First-principles data

r²SCAN+U+rVV10 gives CsFeI3 [C2/c] a largest spin moment within a sphere of 3.63 μB and a best other order less best altermagnet of -1.3 meV per magnetic atom. r²SCAN+U shifted to the HSE06 gap gives InCrAsO$_6$ [P4$_2$nm, no. 102] a calculated onset above band gap of 0.03 eV, an onset of direct absorption at 10 per μm of 1.98 eV, a direct absorption at 589 nm of 25 per μm and an efficiency of an ideal solar cell 0.5 μm thick by direct absorption of 27.7 %. r²SCAN gives Y$_2$CuAu$_3$Si$_4$ [P-4m2, no. 115] a nearest neighbours (Au–Si) of 2.43 Å, a nearest neighbours (Cu–Si) of 2.48 Å and a nearest neighbours (Y–Si) of 3.07 Å. r²SCAN gives YHfCu$_6$ [Pmm2, no. 25] a colour CIELAB (L*) of 78, a colour CIELAB (a*) of 2, a colour CIELAB (b*) of 6 and a colour CIELAB (C*) of 6. When FeSi (B20, P213) is measured, the bulk modulus is 173 GPa (ultrasonic spectroscopy). r²SCAN gives FeSi [C2/m] a bulk modulus of 184 GPa. r²SCAN gives Hf$_6$MoPt [I4/mmm, no. 139] a wavelength (dip in reflectance) of 600 nm and a reflectance (dip in reflectance) of 50 %. r²SCAN predicts that SrCr6S8 [R-3] has a states at the Fermi level of 0.086 per eV per atom. r²SCAN predicts that delta3-MoN has a resistivity times mean free path along worst axis of 18.6 ×10⁻¹⁶ Ω m².